Fe2Co5Zn in I4/mmm, tetragonal by HSE06 (remark: doubtful: it includes the strain energy of another functional's geometry) → E_f -0.24 eV per atom
ScHfIrCo in F-43m, +1% biaxial strain in the (110) plane by PBEsol → ρ 12.27 g/cc, mean nearest-neighbour distance 2.733 Å, minimum first-shell coordination distance d_min of Co 2.732 Å, distance from cobalt to the furthest atom in its first coordination sphere 2.774 Å, lattice strain Δd/d0 of the (110) planes -0.990 %
In5C3N in P63mc, hexagonal by PET-MAD-S 1.6+D3(BJ) (machine-learned potential) → min. optical phonon freq. at Γ (imag. as negative) 33.04 cm⁻¹
C7H10O5 in P1, at 3 GPa by rVV10 → min. optical phonon freq. at Γ (imag. as negative) 98.82 cm⁻¹
AuLi2 in I41/amd by MS-PBEl → atomic volume 15.3 A^3/atom
monoclinic tetrathiafulvalene (C6H4S4) by evGW@r2SCAN → calculated minimum direct band gap 3.634 eV
Sc2MnRh3 in P-3m1, trigonal by mBEEF → N(E) within ~0.2 eV of EF 0.300 states/eV per atom, DOS spin polarization near EF -4.35 %, largest local spin magnetic moment μ_spin 4.135 μB
CuAl2O4 in Fd-3m, at 6 GPa by PBEsol+DMFT → largest local d moment surviving at long times in the paramagnet 0.943 μB, maximum equal-time d-shell moment 0.974 μB
TaNbWMo in F-43m, cubic, uniaxial [001] strain of +1.5% by MS2 → atomic volume 16.6 A^3/atom
Cs2MgI4 in P21/m by TASK (remark: doubtful) → hole effective mass (harmonic mean over directions) 0.982 m_e
PdZrF6 in R-3, rhombohedral, under 6 GPa pressure by PBEsol → N(E) within ~0.2 eV of EF 1.053 states/eV per atom
Ir8Te5S7 in P1, -1.2% biaxial strain in the (001) plane by HSE06 → calculated minimum direct band gap 0.593 eV, median optical transition energy E_med 3.268 eV
V6GePb in Pm-3, cubic, under 6 GPa pressure by PET-OMat-S (machine-learned potential) → atomic volume 14.2 A^3/atom
Hf4CoGa3 in Pmm2 by PBEsol → atomic volume 17.4 A^3/atom
BaLaZnNbO6 in P1 by PBEsol (remark: doubtful) → conduction-band effective mass 1.63 m_e
CClN in P4/nmm by LDA (remark: without LO-TO splitting) → maximum zone-center phonon frequency (no LO-TO splitting) 2241 cm⁻¹ [measured: CClN (Pmmn): highest zone-centre phonon = 2210 cm⁻¹ (polycrystal, 78 K, Raman)]
PdPtAuZn in I4/mmm by r²SCAN → bulk modulus 180 GPa
CaV2O6 in C2/m by MS0 (remark: doubtful) → conduction-band effective mass 7.00 m_e
GaAl4P2As3 in R3m, rhombohedral by PBEsol+D3 → hole effective mass (harmonic mean over directions) 0.236 m_e
BaFe4InO7 in F-43m, cubic by PBEsol (remark: not the ground state) → total magnetic moment per atom 1.31 μB/atom
GeHf2C2Sn in I-4m2 by r²SCAN → N(E) within ~0.2 eV of EF 0.386 states/eV per atom
BaCa2Cu2Si2 in R-3m, rhombohedral by optPBE-vdW → E_f -0.35 eV per atom
V2FeIr9 in P4/mmm, tetragonal by HSE06 (remark: not the ground state) → N(E) within ~0.4 eV of EF 0.430 states/eV per atom, DOS spin polarization near EF 18.08 %, largest local spin magnetic moment μ_spin 3.727 μB
Ti2Nb4Ni9 in P-1, triclinic by r2SCAN+rVV10 → calculated band gap 0.00 eV